Calculated properties

vdW-DF gives Ba4CaTe5 (R-3m) (-1.5% biaxial strain in the (0001) plane) a computed E<sub>g</sub>^dir of 2.454 eV.
HSE06+D3 predicts that monoclinic C<sub>8</sub>H<sub>4</sub>N<sub>2</sub>Se<sub>2</sub> (P2<sub>1</sub>/c) has a computed E<sub>g</sub>^dir of 3.722 eV and a hole conductivity effective mass (directional harmonic mean) of 3.076 m_0.
mTASK predicts that cubic NaSrHgBi (F-43m) (-4.5% isotropic strain within the (001) plane) has a computed E<sub>g</sub>^dir of 1.215 eV.
DD-RSH-CAM gives rock salt GaN (Fm-3m) (-1.5% isotropic strain within the (110) plane) a computed E<sub>g</sub>^dir of 4.498 eV. In the lab, unstrained GaN (P63mc) shows a band gap of 3.4 eV (bulk).
HSE gives CsInMo2O8 (P-3m1) (-2.4% uniaxial strain along [11-20]) a computed E<sub>g</sub>^dir of 5.717 eV, an E(ε) − E(0) of 2.298 meV per atom and a uniaxial stress (tension positive) of -1.385 GPa.
LDA predicts that monoclinic MgGe<sub>2</sub>Sn<sub>2</sub>O<sub>5</sub> (Cm) has a computed E<sub>g</sub>^dir of 1.656 eV.
GGA-PBEsol predicts that hexagonal YTa<sub>7</sub>O<sub>19</sub> (P-6c2) (+1% isotropic strain within the (0001) plane) has a computed E<sub>g</sub>^dir of 3.287 eV.
GGA-PBEsol predicts that tetragonal Na<sub>2</sub>H<sub>4</sub>InO<sub>4</sub>F (P4/nmm) has a computed E<sub>g</sub>^dir of 3.184 eV.
HSE predicts that orthorhombic ordered MgSe<sub>0.125</sub>Te<sub>0.875</sub> (Fmm2) has a computed E<sub>g</sub>^dir of 3.141 eV.
r²SCAN gives cubic K2TeBr6 (Fm-3m) a computed E<sub>g</sub>^dir of 2.381 eV.
r2SCAN+D3(BJ) gives trigonal InSeI (P3m1) a computed E<sub>g</sub>^dir of 2.008 eV.
EV93 gives La4PdO7 (C2/m) a computed E<sub>g</sub>^dir of 0.976 eV.
DD-RSH-CAM predicts that Ag2InGaGeO6 (C2) has a computed E<sub>g</sub>^dir of 3.403 eV and a median of the optical transition energies of 10.70 eV.
HSE06+D3(BJ) gives C18H10Cl2O2S2 (P-1) (at 3 GPa) a computed E<sub>g</sub>^dir of 1.848 eV. When C18H10Cl2O2S2 (P-1) at ambient pressure is measured, the optical gap is 2.08 eV (295 K, optical spectroscopy).
N12-SX predicts that monoclinic Ag<sub>2</sub>ZnSnSeTe<sub>3</sub> (Cm) has a computed E<sub>g</sub>^dir of 0.305 eV.
HSE06+D3 predicts that monoclinic C<sub>9</sub>H<sub>6</sub>CrO<sub>3</sub> (P2<sub>1</sub>/m) (at 3 GPa) has a computed E<sub>g</sub>^dir of 4.300 eV.
HSE06+D3(BJ) predicts that rhombohedral ordered Hf<sub>0.75</sub>Zr<sub>0.25</sub>Se<sub>2</sub> (R-3m) has a computed E<sub>g</sub>^dir of 0.988 eV and a median of the optical transition energies of 4.295 eV.
AM05 gives 21H-SiC (+1.5% isotropic strain within the (0001) plane) a computed E<sub>g</sub>^dir of 2.599 eV. In the lab, unstrained SiC (3C, F-43m) shows a smallest direct gap of 6.0 eV (298 K).
DD-r2SCANH predicts that tetragonal SrSc<sub>2</sub>S<sub>4</sub> (I422) (in the SrAl<sub>2</sub>S<sub>4</sub> lattice) has a computed E<sub>g</sub>^dir of 2.946 eV.
r2SCAN0 gives SrCaIn₂Al₂Te₈ (P422, tetragonal) a computed E<sub>g</sub>^dir of 2.563 eV.
HSE06+D3 gives orthorhombic C<sub>8</sub>O<sub>4</sub>S<sub>2</sub> (Pnnm) (in the C<sub>8</sub>O<sub>4</sub>Se<sub>2</sub> lattice) (remark: doubtful: it relaxed to a cell whose proportions differ from the given one's by over 8%) a computed E<sub>g</sub>^dir of 2.405 eV.
r2SCANh gives wurtz-stannite Cu<sub>2</sub>ZnGeSe<sub>4</sub> (-1.6% isotropic strain within the (100) plane) a computed E<sub>g</sub>^dir of 0.884 eV. Experiment gives unstrained Cu2ZnGeSe4 (I-4) a band gap of 1.38 eV (powder, diffuse reflectance).
HSE predicts that rhombohedral Mg<sub>3</sub>Al<sub>2</sub>Se<sub>6</sub> (R3) has a computed E<sub>g</sub>^dir of 3.182 eV, a modulus of rigidity (Hill average) of 17.26 GPa, a Young's modulus (Voigt–Reuss–Hill average) of 44.53 GPa, a single-crystal elastic constant C11 of 55.52 GPa, a single-crystal elastic constant C12 of 22.88 GPa and a single-crystal elastic constant C13 of 22.71 GPa.
mTASK predicts that palmierite-type Ba3Nb2O8 (R-3m) (+0.5% biaxial strain in the (0001) plane) has a computed E<sub>g</sub>^dir of 6.470 eV.